rVV10 run on Hf3Pt2SSe9 (P3m1), +0.5% uniaxial strain along [1-100] (remark: without LO-TO splitting) finished: highest-frequency Γ mode without LO–TO splitting = 284 cm-1
HSE06 hybrid DFT run on La₂AgAuIn₂Ga₄ (C2) finished: formation energy from the elements = -0.6 eV/atom
GW (G0W0 from HSE06) run on HfAuIn (F4̄3m) finished: calculated energy band gap = 0.6 eV
DFT (PBEsol) run on Cu₂MnI₄ (I4̄2m) finished: formation energy from the elements = -0.4 eV/atom
r2SCAN meta-GGA run on Cs₂KInBr₄ (P2/m) finished: average distance from Br to its 6 nearest neighbors = 3.486 Å
rev-vdW-DF2+SOC run on MnSnS₄ (P2/m) finished: magnetic moment per atom = 0.5 μB per atom
r2SCAN meta-GGA run on ScIn₂N₃ (P3m1) finished: formation energy from the elements = -0.7 eV/atom
r2SCAN meta-GGA run on silver dicyanamide (Pnma), -2% [001] uniaxial strain finished: longest center-to-vertex distance in the C coordination polyhedron = 1.288 Å, average Poisson strain = 0.655 %
r2SCAN meta-GGA run on Ca8SnGeP2 (I4/mmm) finished: formation energy from the elements = -0.9 eV/atom
DFT-LDA run on HfZr3S2Se4Te2 (Cm) (remark: doubtful: it includes the strain energy of another functional's geometry) finished: mixing enthalpy with respect to Pm Zr₂SSe₂Te and Pm Hf₂SSe₂Te = 1.429 meV/atom
DFT (PBEsol) run on Ag₂GaBTe₂Se₂ (C2) finished: formation energy from the elements = -0.1 eV/atom
DFT-LDA run on TiMo2N (P4/nmm) finished: volume = 12 A^3/atom
DFT (PBEsol) run on P2Se3 (P21/m) finished: lowest ω_opt(Γ) (< 0 if imaginary) = 67.75 cm-1
DFT (PBEsol) run on SiO2 (Ibam), -2.4% biaxial strain in the (010) plane finished: strain energy per atom = 3.904 meV/atom, mean in-plane stress σ_∥ (positive = tensile) = -2.017 GPa
r2SCAN meta-GGA run on Cu2ZnGeSe2Te2 (Fmm2) finished: lowest ω_opt(Γ) (< 0 if imaginary) = 55.99 cm-1, κ_l,avg (300 K) = 6.399 W/m-K, average κ_L at room temperature (isotopically pure) = 6.502 W/m-K
r2SCAN meta-GGA run on cadmium hafnate (Cmcm) (remark: without LO-TO splitting) finished: highest-frequency Γ mode without LO–TO splitting = 696 cm-1
r2SCAN meta-GGA run on Na2LiTlI4 (Cmmm), +1% biaxial strain in the (010) plane, other dimensions held finished: calculated energy band gap = 3.3 eV
HSE06 hybrid DFT run on fluorite cerium dioxide (remark: without LO-TO splitting) finished: highest-frequency Γ mode without LO–TO splitting = 452 cm-1; vs experiment: highest zone-centre phonon = 465 cm⁻¹ (fluorite)
DFT (PBEsol) run on Ni₂AuAl (P4/mmm) finished: c-axis resistivity–mean free path product = 23.59 10⁻¹⁶ Ω m², Hill-averaged Poisson ratio = 0.300, speed of sound (longitudinal, polycrystalline) = 5.274 km/s, aggregate shear-wave velocity V_S = 2.819 km/s, elastic Debye temperature θ_D = 402.7 K
HSE06 hybrid DFT run on SrBrI (C2/m) finished: calculated energy band gap = 5.1 eV; vs experiment: SrBrI (Pnma): optical gap = 5.7 eV (78 K)
HSE06+D3 run on CaAgTeI (R3̄m) finished: volume = 33 A^3/atom
DFT (PBEsol) run on MgSnSSe (C2/m) finished: volume = 22 A^3/atom
MACE-MPA-0 (machine-learned potential) run on Pd₂NiIn₄ (R3̄m) finished: bulk modulus = 70 GPa
SevenNet-l3i5 (machine-learned potential) run on beta-tin, +1.5% [100] uniaxial strain (remark: without LO-TO splitting) finished: highest-frequency Γ mode without LO–TO splitting = 104 cm-1; vs experiment: Sn (β-Sn, I41/amd): highest zone-centre phonon = 126.6 cm⁻¹ (Γ5 mode, zero-pressure value of fit to pressure data, Raman spectroscopy)